DFT results

According to r²SCAN+rVV10, C<sub>20</sub>H<sub>14</sub>Cl<sub>6</sub>Hg<sub>3</sub>N<sub>4</sub> (P-1, #2) has a mean atomic volume of 13.2 A^3/atom. Measurements on it find a volume of 13.84 Å³/atom (293 K, diffraction).

At the HSE06 hybrid DFT level, CaPd4SnP2 (P4/mmm) shows a calculated bandgap energy of 0.00 eV.

At the r2SCAN meta-GGA level, SmCuAl (P-62m) shows a real relative permittivity (n² − k²) at 633 nm of 0.90 and an imaginary part of the relative permittivity at 633 nm of 21.

At the r²SCAN+rVV10 level, GaNb<sub>2</sub>Te<sub>4</sub> (P2<sub>1</sub>/c, #14) shows an E<sub>f</sub> of -0.56 eV atom⁻¹.

At the r2SCAN meta-GGA level, GeMnNa<sub>2</sub>S<sub>4</sub> (I-4, #82) shows a mean atomic volume of 23.6 A^3/atom.

According to r2SCAN meta-GGA, F<sub>6</sub>KRe (R-3m, #166) has an effective mass of electrons in the (001) plane of 7.2 m_0 and an electron mass parallel to the c-axis of 8.3 m_0.

At the r²SCAN+rVV10 level, BLa<sub>3</sub>Se<sub>6</sub> (Cmc2<sub>1</sub>, #36) shows an E<sub>f</sub> of -1.73 eV atom⁻¹.

According to r2SCAN meta-GGA, CuMo<sub>2</sub>Rh<sub>9</sub> (P4/mmm, #123) has an unscreened Drude plasma energy of 5.21 eV, a smallest eigenvalue of the unscreened plasma frequency tensor of 4.24 eV, a ħω of the lowest plasmon of 9.60 eV, a plasmonic quality factor −ε<sub>1</sub>/ε<sub>2</sub> at 633 nm of 0.46, a solar-weighted absorptance of an optically thick sample of 26 % and a visible light transmittance of a 10 nm film of 7 %.

At the r2SCAN meta-GGA level, FeGeLaN (P4/nmm, #129) shows a total magnetic moment per atom of 0.55 μB per atom.

At the r²SCAN+rVV10 level, Al(OH)2I·2H2O (C2/c) shows a main component V<sub>zz</sub> of the EFG tensor at Al of -1.50 ×10²¹ V/m², an Al-site field-gradient asymmetry parameter of 0.52, an unsigned quadrupole coupling constant (QCC) of Al of 5.30 MHz, a highest nuclear quadrupole resonance frequency of aluminum of 1.52 MHz, a main component V<sub>zz</sub> of the EFG tensor at I of 5.36 ×10²¹ V/m² and an I-site field-gradient asymmetry parameter of 0.64.

At the r²SCAN+rVV10 level, CLa<sub>2</sub> (R-3m, #166) shows a small-sphere absorption in water over the 400–700 nm range of 17 μm²/μm³ and a small-sphere absorption in water over the 700–1350 nm range of 8.8 μm²/μm³.

At the HSE06 hybrid DFT level, C<sub>3</sub>Ca<sub>2</sub>MgO<sub>9</sub> (P31c, #159) shows a calculated smallest direct band-gap energy E<sub>g</sub>,dir of 7.16 eV and a calculated band-gap energy (incl. SOC) of 6.69 eV.

At the r2SCAN meta-GGA level, AgMnS<sub>4</sub>Ti (Imma, #74) shows a second-order elastic constant C<sub>11</sub> of 120 GPa, a second-order elastic constant C<sub>12</sub> of 51.0 GPa, a second-order elastic constant C<sub>13</sub> of 69.1 GPa, a second-order elastic constant C<sub>22</sub> of 112 GPa, a second-order elastic constant C<sub>23</sub> of 73.5 GPa and a second-order elastic constant C<sub>33</sub> of 93.1 GPa.

According to r²SCAN+rVV10, AsLa<sub>8</sub>S<sub>3</sub>Se<sub>4</sub> (R-3m, #166) has a 5d orbital population per La atom (occupied states) of 2.1, a 4f orbital population per La atom (occupied states) of 0.2, a lanthanum 4f band centre (filled states only, Fermi level at zero) of -2.38 eV, a 4s orbital population per As atom (occupied states) of 1.4, an arsenic 4s band centre (filled states only, Fermi level at zero) of -10.74 eV and a 4p orbital population per As atom (occupied states) of 3.7.

According to r²SCAN+rVV10, AuScSnTe<sub>3</sub> (Cmcm, #63) has a main component V<sub>zz</sub> of the EFG tensor at Sc of 1.96 ×10²¹ V/m², a Sc-site field-gradient asymmetry parameter of 0.96, an unsigned quadrupole coupling constant (QCC) of Sc of 10.4 MHz, a highest nuclear quadrupole resonance frequency of scandium of 2.02 MHz, a main component V<sub>zz</sub> of the EFG tensor at Sn of -2.63 ×10²¹ V/m² and a Sn-site field-gradient asymmetry parameter of 0.54.

At the r²SCAN+rVV10 level, Ag<sub>2</sub>BaSb<sub>2</sub> (P4/nmm, #129) shows a mean Bader atomic volume of barium of 27.7 Å³, a mean Bader atomic volume of silver of 22.4 Å³ and a mean Bader atomic volume of antimony of 30.7 Å³.